Simulation summary

Al2 Co1 Fe1 Mn2 Rh2 (P-4m2) by PET-OMat-S (machine-learned potential) → Hill shear modulus 87.74 GPa, E_VRH 222.0 GPa, second-order elastic constant C11 295.2 GPa, second-order elastic constant C12 59.85 GPa, second-order elastic constant C13 119.2 GPa, second-order elastic constant C33 232.1 GPa
Al3 Fe1 Mn2 (P4/mmm), (001) biaxial strain, ε = -2% by PET-OMat-S (machine-learned potential) → ΔE vs. the undeformed cell 1.302 meV per atom, mean in-plane stress σ∥ (positive = tensile) -0.333 GPa
CaSiSeO6 (P312) by PBEsol (remark: without LO-TO splitting) → highest phonon wavenumber at q = 0 (without LO–TO splitting) 762 cm^-1
C1 Si5 Sn4 (R3m), (11-20) biaxial strain, ε = -0.5% by GFN1-xTB (tight binding) → ΔE vs. the undeformed cell 0.156 meV per atom, mean in-plane stress σ∥ (positive = tensile) -0.342 GPa
Pt7 W1 (Fm-3m) by PET-OMat-S (machine-learned potential) → Hill shear modulus 71.04 GPa, E_VRH 194.7 GPa, second-order elastic constant C11 313.7 GPa, second-order elastic constant C12 218.8 GPa, second-order elastic constant C44 93.11 GPa, ν_VRH 0.370
Na2O (R-3m) by PBEsol → calculated VBM–CBM gap 1.0 eV
Cr2 N3 Ti2 (I4/mmm) by r2SCAN → calculated VBM–CBM gap 0.0 eV
beta-indium(II) selenide by GLLB-SC → calculated VBM–CBM gap 1.2 eV [experiment: band gap 1.34 eV (as the energy of the lowest free exciton, at 17 K, by optical absorption, on a single crystal)]
As2 Ba1 O8 V1 (C2/m), (001) biaxial strain, ε = -0.5% by CHGNet 0.3.0 (machine-learned potential) → ΔE vs. the undeformed cell 0.200 meV per atom, mean in-plane stress σ∥ (positive = tensile) -0.423 GPa
Hf1 Ta3 W4 (P4/mmm) by PET-OMat-S (machine-learned potential) (remark: without LO-TO splitting) → highest phonon wavenumber at q = 0 (without LO–TO splitting) 182 cm^-1
C2 Fe1 Sc2 (C2/m) by PBEsol → magnetic moment per atom 0.1 Bohr magnetons per atom
Au8 Hf1 (I4/mmm) by PBEsol → cell volume per atom 17 Å3/atom
Bi1 Pd5 (Cmme), uniaxial [100] strain of +2.25%, laterally clamped by HSE06 → calculated VBM–CBM gap 0.0 eV
KHgSe (C2/m) by PBEsol → conduction-band effective mass 0.24 m0
ordered Mo0.75W0.25Se2 (R3m) by rev-vdW-DF2 → cell volume per atom 21 Å3/atom
Ge1 Ir1 (Pnma) by r2SCAN → cell volume per atom 16 Å3/atom [experiment: volume 15.37 Å³/atom (diffraction)]